DFT results

formula; space group; system; theory; remark; result; expt.
tetragonal ScGaN2; P4/mmm; -; WC; doubtful; density of states within about 0.2 eV of the Fermi level 0.024 states/eV per atom; -
trigonal TiWN; P3m1; -; DFT-PBE; -; "density of states within about 0.2 eV of the Fermi level 0.404 states/eV per atom; mean Fermi velocity 5.420 10⁵ m/s"; -
cubic Co (cobalt); Fm-3m; -; DFT-PBEsol; -; "density of states within about 0.2 eV of the Fermi level 1.145 states/eV per atom; mean Fermi velocity 3.726 10⁵ m/s; spin polarisation near the Fermi level -73.67 %; shear modulus (Hill average) 118.0 GPa; Young's modulus (Hill average) 305.4 GPa; elastic constant C11 341.0 GPa"; "Young's modulus 199.7 GPa (β (fcc), 298 K), C11 225 GPa (298 K); Co (P63/mmc): shear modulus 79 GPa"
orthorhombic PtPd3Ni2Si3; Amm2; +3% axial strain in the [100] direction; DFT (LDA); -; "density of states within about 0.2 eV of the Fermi level 0.233 states/eV per atom; energy relative to the unstrained cell 3.963 meV/atom; uniaxial stress, positive in tension 3.336 GPa"; -
TaS2 (tantalum(IV) sulfide); -; free-standing 2D crystal, +1.5% in-plane biaxial strain; revPBE+SOC; -; density of states within about 0.2 eV of the Fermi level 0.532 states/eV per atom; -
rhombohedral Co3In2S2; R-3m; -; DFT-r2SCAN; -; density of states within about 0.2 eV of the Fermi level 0.653 states/eV per atom; -
Li2AgBi; Fm-3m; on the lattice of Li2AgSn; WC+SOC; -; "density of states within about 0.2 eV of the Fermi level 0.263 states/eV per atom; mean Fermi velocity 7.980 10⁵ m/s"; -
monoclinic Pd2GeSi; P2_1; biaxial ε_∥ = +2.4%, (001) plane; DFT (LDA); -; density of states within about 0.2 eV of the Fermi level 0.334 states/eV per atom; -
trigonal MnNiP2; P-3m1; -; DFT-PBEsol; -; "density of states within about 0.2 eV of the Fermi level 0.496 states/eV per atom; spin polarisation near the Fermi level 11.47 %; largest spin moment on one atom 1.751 μB"; -
NiAs-type niobium monosulfide; P6_3/mmc; -; DFT-r2SCAN; -; "density of states within about 0.2 eV of the Fermi level 0.648 states/eV per atom; mean Fermi velocity 5.370 10⁵ m/s"; -
NbCr; Cmmm; -; DFT-PBEsol; -; "density of states within about 0.2 eV of the Fermi level 0.778 states/eV per atom; mean Fermi velocity 5.663 10⁵ m/s"; -
tetragonal SbO2 (antimony(III,V) oxide); P4_2/mnm; -; TPSS; -; density of states within about 0.2 eV of the Fermi level 0.312 states/eV per atom; -
SnPtSe4; C2/m; -1.2% biaxial strain in the (100) plane; DFT (LDA); doubtful; density of states within about 0.2 eV of the Fermi level 0.111 states/eV per atom; -
hexagonal CaCu5; P6/mmm; -; DFT (LDA); -; density of states within about 0.2 eV of the Fermi level 0.433 states/eV per atom; -
hcp iron; -; -; TPSS; -; "density of states within about 0.2 eV of the Fermi level 1.174 states/eV per atom; mean Fermi velocity 3.745 10⁵ m/s"; -
tetragonal Ni2AlSb; P4mm; biaxial ε_∥ = +1.5%, (100) plane; DFT-PBEsol; -; "density of states within about 0.2 eV of the Fermi level 0.417 states/eV per atom; mean Fermi velocity 4.792 10⁵ m/s"; -
ReSTe; P-6m2; -; DFT (LDA); -; "density of states within about 0.2 eV of the Fermi level 0.855 states/eV per atom; largest spin moment on one atom 0.000 μB"; -
tetragonal CoNi2Ge6; I4/mmm; -; DFT (LDA); -; density of states within about 0.2 eV of the Fermi level 0.346 states/eV per atom; -
rhombohedral Ti4MoC5; R-3m; -; DFT-PBEsol; -; density of states within about 0.2 eV of the Fermi level 0.259 states/eV per atom; -
Hf3Pd; P63/mmc; at 5 GPa; optB88-vdW; -; density of states within about 0.2 eV of the Fermi level 1.047 states/eV per atom; -
monoclinic InAuH2O4; Pm; -; DFT-r2SCAN; -; density of states within about 0.2 eV of the Fermi level 0.284 states/eV per atom; -
InSnTe2; P4/mmm; -0.5% biaxial strain in the (001) plane; WC; -; "density of states within about 0.2 eV of the Fermi level 0.429 states/eV per atom; mean Fermi velocity 5.846 10⁵ m/s"; -
CuSn3O4; P4mm; -; DFT (LDA); -; density of states within about 0.2 eV of the Fermi level 0.214 states/eV per atom; -
orthorhombic W2Ta3; Fmmm; with the lattice vectors of W2Mo3; DFT-r2SCAN; -; density of states within about 0.2 eV of the Fermi level 0.732 states/eV per atom; -
Co7Ir3; P3m1; -; DFT-PBE; -; "density of states within about 0.2 eV of the Fermi level 1.180 states/eV per atom; spin polarisation near the Fermi level -13.43 %; largest spin moment on one atom 1.755 μB"; -
tetragonal TaW2; I4/mmm; -; rSCAN; -; "density of states within about 0.2 eV of the Fermi level 0.357 states/eV per atom; mean Fermi velocity 8.144 10⁵ m/s"; -
NiAs-type MoN; P63/mmc; -1.2% uniaxial strain along [0001]; DFT-PBE; -; "density of states within about 0.2 eV of the Fermi level 0.468 states/eV per atom; mean Fermi velocity 6.832 10⁵ m/s; energy relative to the unstrained cell 2.987 meV/atom; uniaxial stress, positive in tension -7.853 GPa"; -
orthorhombic Si7C3; Imm2; -; DFT-r2SCAN; -; density of states within about 0.2 eV of the Fermi level 0.148 states/eV per atom; -
Gd3AlC; Pm-3m; +0.5% biaxial strain in the (001) plane; revPBE; -; "density of states within about 0.2 eV of the Fermi level 0.515 states/eV per atom; spin polarisation near the Fermi level -26.76 %; largest spin moment on one atom 7.210 μB"; -
hexagonal HfTiN2; P-6m2; biaxial ε_∥ = -3%, (10-10) plane; DFT-PBEsol; -; "density of states within about 0.2 eV of the Fermi level 0.669 states/eV per atom; spin polarisation near the Fermi level 9.37 %; largest spin moment on one atom 0.287 μB; mean in-plane stress, positive in tension -20.71 GPa"; -
TaSiCSn; Pmm2; -; DFT-r2SCAN; -; "density of states within about 0.2 eV of the Fermi level 0.507 states/eV per atom; mean Fermi velocity 3.998 10⁵ m/s"; -
IrO2 (iridium dioxide); -; free-standing 2D crystal; DFT-r2SCAN; -; density of states within about 0.2 eV of the Fermi level 0.845 states/eV per atom; -